First-principles data

crystal; space group; functional; result; observed
K₈OBr₃Cl₃; R-3m; r2SCAN+rVV10 shifted to the HSE06 gap; "n∞ 1.54; electronic dielectric constant 2.37; 589 nm refractive index 1.56; long-wavelength Δn 0.003; double refraction for 589 nm light 0.003; Abbe number Vd 30"; -
Fe₆O₇F₅; C2; r2SCAN+U shifted to the HSE06 gap; "n∞ 2.24; electronic dielectric constant 5.02; 589 nm refractive index 2.82; long-wavelength Δn 0.467; double refraction for 589 nm light 1.170; energy at which direct absorption first reaches 1 per micrometre 2.04 eV"; -
Ra₂Ca₂Sb₂O; I4/mmm; r2SCAN+rVV10 shifted to the HSE06 gap; "n∞ 2.82; electronic dielectric constant 7.92; 589 nm refractive index 3.14; long-wavelength Δn 0.178; double refraction for 589 nm light 0.105; energy at which direct absorption first reaches 1 per micrometre 1.03 eV"; -
SrLaReN4; P21/m; r2SCAN shifted to the HSE06 gap; "n∞ 2.37; electronic dielectric constant 5.63; 589 nm refractive index 2.49; long-wavelength Δn 0.122; double refraction for 589 nm light 0.139; Abbe number Vd 15"; -
ordered ZrTe₀.₅Se₁.₅; C2/m; r2SCAN+rVV10 shifted to the HSE06 gap; "n∞ 3.62; electronic dielectric constant 13.1; 589 nm refractive index 3.37; long-wavelength Δn 0.909; double refraction for 589 nm light 0.630; energy at which direct absorption first reaches 1 per micrometre 0.92 eV"; -
LiTl₂AgTe₄; I-4; r2SCAN shifted to the HSE06 gap with spin–orbit coupling; "n∞ 3.46; electronic dielectric constant 12.0; 589 nm refractive index 3.08; long-wavelength Δn 0.055; double refraction for 589 nm light 0.009; energy at which direct absorption first reaches 1 per micrometre 0.56 eV"; -
Li₃Mg₂ReO₆; C2/m; r2SCAN shifted to the HSE06 gap; "n∞ 2.10; electronic dielectric constant 4.39; long-wavelength Δn 0.331; double refraction for 589 nm light 1.915; energy at which direct absorption first reaches 1 per micrometre 1.80 eV; computed absorption onset energy minus bandgap 0.09 eV"; -
Cu3B2P2O9(HPO4)(OH)2; Cc; r2SCAN shifted to the HSE06 gap; "n∞ 1.68; electronic dielectric constant 2.83; 589 nm refractive index 1.70; long-wavelength Δn 0.110; double refraction for 589 nm light 0.128; Abbe number Vd 38"; -
Ca8Mn5Ti3O24; P4/mmm; r2SCAN+U shifted to the HSE06 gap; "n∞ 2.39; electronic dielectric constant 5.72; 589 nm refractive index 2.58; long-wavelength Δn 0.024; double refraction for 589 nm light 0.062; energy at which direct absorption first reaches 1 per micrometre 2.51 eV"; -
TlV₅Se₈; Cm; r2SCAN shifted to the HSE06 gap; "n∞ 3.79; electronic dielectric constant 14.4; 589 nm refractive index 3.24; long-wavelength Δn 0.179; double refraction for 589 nm light 0.476; energy at which direct absorption first reaches 1 per micrometre 0.90 eV"; -
CsGeAt₃; R3m; r2SCAN+rVV10 shifted to the HSE06 gap; "n∞ 2.93; electronic dielectric constant 8.57; 589 nm refractive index 3.37; long-wavelength Δn 0.030; double refraction for 589 nm light 0.626; energy at which direct absorption first reaches 1 per micrometre 0.86 eV"; -
Li(H2SeO3)(HSeO3); Pc; r2SCAN shifted to the HSE06 gap; "n∞ 1.77; electronic dielectric constant 3.13; 589 nm refractive index 1.79; long-wavelength Δn 0.048; double refraction for 589 nm light 0.053; Abbe number Vd 42"; -
CaMgTi₂O₆; C2/c; r2SCAN shifted to the HSE06 gap; "n∞ 1.91; electronic dielectric constant 3.65; 589 nm refractive index 1.95; long-wavelength Δn 0.115; double refraction for 589 nm light 0.122; Abbe number Vd 37"; -
Fr₅HCl₄; Immm; r2SCAN+rVV10 shifted to the HSE06 gap; "n∞ 1.65; electronic dielectric constant 2.71; 589 nm refractive index 1.67; long-wavelength Δn 0.005; double refraction for 589 nm light 0.008; Abbe number Vd 32"; -
Rb₂Mg(H₂P₂O₇)₂·2H₂O; P-1; r2SCAN shifted to the HSE06 gap; "n∞ 1.51; electronic dielectric constant 2.28; 589 nm refractive index 1.52; long-wavelength Δn 0.042; double refraction for 589 nm light 0.043; Abbe number Vd 88"; -
Rb3LiMn2Cl8; P-3m1; r2SCAN+U+rVV10 shifted to the HSE06 gap; "n∞ 1.64; electronic dielectric constant 2.70; 589 nm refractive index 1.66; long-wavelength Δn 0.029; double refraction for 589 nm light 0.031; Abbe number Vd 44"; -
Rb₂NpCl₂F₄; C2/m; r2SCAN+rVV10 shifted to the HSE06 gap; "n∞ 1.52; electronic dielectric constant 2.31; 589 nm refractive index 1.53; long-wavelength Δn 0.057; double refraction for 589 nm light 0.062; Abbe number Vd 64"; -
CoP₃O₉; P-1; r2SCAN+U shifted to the HSE06 gap; "n∞ 1.76; electronic dielectric constant 3.11; 589 nm refractive index 1.86; long-wavelength Δn 0.250; double refraction for 589 nm light 0.415; energy at which direct absorption first reaches 1 per micrometre 2.73 eV"; -
FrYTe₂; R-3m; r2SCAN+rVV10 shifted to the HSE06 gap; "n∞ 2.48; electronic dielectric constant 6.16; 589 nm refractive index 2.78; long-wavelength Δn 0.064; double refraction for 589 nm light 0.113; energy at which direct absorption first reaches 1 per micrometre 2.70 eV"; -
Li₃AlGeO₅; Pna2₁; r2SCAN shifted to the HSE06 gap; "n∞ 1.64; electronic dielectric constant 2.69; 589 nm refractive index 1.66; long-wavelength Δn 0.007; double refraction for 589 nm light 0.007; Abbe number Vd 59"; -
Y₂MnN₃; Immm; r2SCAN shifted to the HSE06 gap; "n∞ 3.25; electronic dielectric constant 10.6; 589 nm refractive index 3.27; long-wavelength Δn 0.656; double refraction for 589 nm light 1.022; energy at which direct absorption first reaches 1 per micrometre 1.31 eV"; -
rhombohedral Ba₂BiTaO₆; -; r2SCAN shifted to the HSE06 gap; "n∞ 2.20; electronic dielectric constant 4.82; 589 nm refractive index 2.27; long-wavelength Δn 0.020; double refraction for 589 nm light 0.017; Abbe number Vd 22"; -
MnPuCl6; C2/m; r2SCAN+U+rVV10 shifted to the HSE06 gap; "n∞ 2.00; electronic dielectric constant 3.98; 589 nm refractive index 2.22; long-wavelength Δn 0.289; double refraction for 589 nm light 0.817; energy at which direct absorption first reaches 1 per micrometre 1.97 eV"; -
TlMgGaF₆; Imma; r2SCAN shifted to the HSE06 gap with spin–orbit coupling; "n∞ 1.56; electronic dielectric constant 2.43; 589 nm refractive index 1.58; long-wavelength Δn 0.007; double refraction for 589 nm light 0.008; Abbe number Vd 44"; -
NiMn₂O₄; P1; r2SCAN+U shifted to the HSE06 gap; "n∞ 2.45; electronic dielectric constant 5.98; 589 nm refractive index 2.70; long-wavelength Δn 0.065; double refraction for 589 nm light 0.124; energy at which direct absorption first reaches 1 per micrometre 1.78 eV"; -
cubic KClO₄; -; r2SCAN shifted to the HSE06 gap; "n∞ 1.50; electronic dielectric constant 2.25; 589 nm refractive index 1.51; Abbe number Vd 75; energy at which direct absorption first reaches 1 per micrometre 8.82 eV; computed absorption onset energy minus bandgap 1.68 eV"; KClO4 (Pnma): refractive index = 1.4724 (at 589 nm, tabulated value at the sodium D line)
K₂Cu₂MnCl₆; C2/m; r2SCAN+U+rVV10 shifted to the HSE06 gap; "n∞ 1.78; electronic dielectric constant 3.16; 589 nm refractive index 1.82; long-wavelength Δn 0.046; double refraction for 589 nm light 0.047; Abbe number Vd 26"; -
Dy₂GeTaN₅; Cmc2₁; r2SCAN shifted to the HSE06 gap; "n∞ 2.83; electronic dielectric constant 8.03; 589 nm refractive index 3.06; long-wavelength Δn 0.266; double refraction for 589 nm light 0.234; energy at which direct absorption first reaches 1 per micrometre 1.62 eV"; -
Mg₃₀ZnMnO₃₂; P4/mmm; r2SCAN+U shifted to the HSE06 gap; "n∞ 1.71; electronic dielectric constant 2.93; 589 nm refractive index 1.73; long-wavelength Δn 0.004; double refraction for 589 nm light 0.005; Abbe number Vd 61"; -
ordered KSe₀.₅S₂.₅; P1; r2SCAN+rVV10 shifted to the HSE06 gap; "n∞ 2.20; electronic dielectric constant 4.85; 589 nm refractive index 2.55; long-wavelength Δn 0.300; double refraction for 589 nm light 0.544; energy at which direct absorption first reaches 1 per micrometre 2.33 eV"; -
(H3O)UVO6; P21/c; r2SCAN+rVV10 shifted to the HSE06 gap; "n∞ 1.97; electronic dielectric constant 3.90; 589 nm refractive index 2.03; long-wavelength Δn 0.094; double refraction for 589 nm light 0.074; Abbe number Vd 22"; -
InGeF7; P21; r2SCAN shifted to the HSE06 gap; "n∞ 1.49; electronic dielectric constant 2.21; 589 nm refractive index 1.49; long-wavelength Δn 0.013; double refraction for 589 nm light 0.014; Abbe number Vd 79"; -